{"formula": "WC-type MoN", "case": "+1.6% equibiaxial strain in (0001)", "xc": "r2SCAN", "lowest Γ-point phonon frequency excluding acoustic modes (imaginary reported as negative) [cm⁻¹]": 470.9}
{"formula": "L12 Pd3Au", "xc": "RPBE", "lowest Γ-point phonon frequency excluding acoustic modes (imaginary reported as negative) [cm⁻¹]": 111.2}
{"formula": "B2 NiAl", "sg": "Pm-3m", "case": "+1% uniaxial strain along [111]", "xc": "PBE", "lowest Γ-point phonon frequency excluding acoustic modes (imaginary reported as negative) [cm⁻¹]": 276.1}
{"formula": "CsCu4As3", "sg": "P4/mmm", "xc": "PET-OMat-S (machine-learned potential)", "lowest Γ-point phonon frequency excluding acoustic modes (imaginary reported as negative) [cm⁻¹]": 49.07}
{"formula": "fluorite-type CoSi2", "sg": "Fm-3m", "case": "uniaxial strain ∥ [111]: +1%", "xc": "PET-OMAD-S (machine-learned potential)", "lowest Γ-point phonon frequency excluding acoustic modes (imaginary reported as negative) [cm⁻¹]": 323.2}
{"formula": "TlScF4", "sg": "P4/mmm", "xc": "PBEsol", "lowest Γ-point phonon frequency excluding acoustic modes (imaginary reported as negative) [cm⁻¹]": -65.65, "mean high-frequency relative permittivity": 2.779, "long-wavelength refractive index n_∞ averaged over polarisation directions": 1.667, "linear birefringence (e-ray index minus o-ray index)": -0.026}
{"formula": "C", "case": "sheet, -1.6% biaxial strain in its plane", "xc": "AM05", "lowest Γ-point phonon frequency excluding acoustic modes (imaginary reported as negative) [cm⁻¹]": 806.4}
{"formula": "In2PSb", "sg": "P-4m2", "xc": "PBE", "lowest Γ-point phonon frequency excluding acoustic modes (imaginary reported as negative) [cm⁻¹]": 49.29}
{"formula": "Ba2LaTaO6", "sg": "R-3", "xc": "PBE", "lowest Γ-point phonon frequency excluding acoustic modes (imaginary reported as negative) [cm⁻¹]": 31.60}
{"formula": "fluorite-type LuH2", "xc": "PBE", "lowest Γ-point phonon frequency excluding acoustic modes (imaginary reported as negative) [cm⁻¹]": 952.2}
{"formula": "ZrMoS4", "sg": "P-6m2", "xc": "GFN1-xTB (tight binding)", "remark": "doubtful: it relaxed to a cell whose proportions differ from the given one's by over 8%", "lowest Γ-point phonon frequency excluding acoustic modes (imaginary reported as negative) [cm⁻¹]": 24.96}
{"formula": "Mg10TlPb", "sg": "C2", "xc": "PET-MAD-S 1.6 (machine-learned potential)", "lowest Γ-point phonon frequency excluding acoustic modes (imaginary reported as negative) [cm⁻¹]": 44.63}
{"formula": "LaAlO3", "sg": "I4/mcm", "case": "+2% equibiaxial strain in (001)", "xc": "PBE", "lowest Γ-point phonon frequency excluding acoustic modes (imaginary reported as negative) [cm⁻¹]": -86.16, "mean high-frequency relative permittivity": 4.713, "long-wavelength refractive index n_∞ averaged over polarisation directions": 2.171, "linear birefringence (e-ray index minus o-ray index)": 0.024, "lab value": "unstrained LaAlO3 (R-3c): refractive index = 2 (single crystal, at 611 nm); unstrained LaAlO3 (perovskite, R-3c): electronic permittivity = 4.51 (single crystal, FTIR reflectivity with factorized TO-LO fit)"}
{"formula": "SiGe", "sg": "Imm2", "xc": "r2SCAN", "lowest Γ-point phonon frequency excluding acoustic modes (imaginary reported as negative) [cm⁻¹]": 107.7}
{"formula": "hexagonal WSi2", "sg": "P6222", "case": "-2% biaxial strain in the (11-20) plane", "xc": "r2SCAN", "lowest Γ-point phonon frequency excluding acoustic modes (imaginary reported as negative) [cm⁻¹]": 165.1}
{"formula": "KAl4O6I", "sg": "P6/mmm", "xc": "r2SCAN", "lowest Γ-point phonon frequency excluding acoustic modes (imaginary reported as negative) [cm⁻¹]": -81.54}
{"formula": "AuCu3-type ScIn3", "sg": "Pm-3m", "xc": "MACE-MPA-0 (machine-learned potential)", "lowest Γ-point phonon frequency excluding acoustic modes (imaginary reported as negative) [cm⁻¹]": 83.46}
{"formula": "LiGaSe2", "sg": "R3m", "case": "shear strain of +3.6% between the [1-100] and [0001] directions", "xc": "PET-OMAD-S (machine-learned potential)", "lowest Γ-point phonon frequency excluding acoustic modes (imaginary reported as negative) [cm⁻¹]": 48.32}
{"formula": "wurtzite AlSb", "sg": "P63mc", "xc": "PBEsol", "lowest Γ-point phonon frequency excluding acoustic modes (imaginary reported as negative) [cm⁻¹]": 44.53}
{"formula": "cubic perovskite CsCaCl3", "sg": "Pm-3m", "case": "+1.5% biaxial strain in the (110) plane", "xc": "r2SCAN+rVV10", "lowest Γ-point phonon frequency excluding acoustic modes (imaginary reported as negative) [cm⁻¹]": 47.17}
{"formula": "GaAlN2", "sg": "P3m1", "case": "-1.6% equibiaxial strain in (0001)", "xc": "PBE", "lowest Γ-point phonon frequency excluding acoustic modes (imaginary reported as negative) [cm⁻¹]": 178.2}
{"formula": "InBP2", "sg": "P-4m2", "xc": "PBE+D4", "lowest Γ-point phonon frequency excluding acoustic modes (imaginary reported as negative) [cm⁻¹]": 105.7}
{"formula": "α-quartz SiO2", "case": "uniaxial strain ∥ [1-100]: +3%", "xc": "r2SCAN", "lowest Γ-point phonon frequency excluding acoustic modes (imaginary reported as negative) [cm⁻¹]": 115.1}
{"formula": "ScN", "sg": "P63mc", "case": "on the lattice of InN", "xc": "PBEsol", "lowest Γ-point phonon frequency excluding acoustic modes (imaginary reported as negative) [cm⁻¹]": 170.4}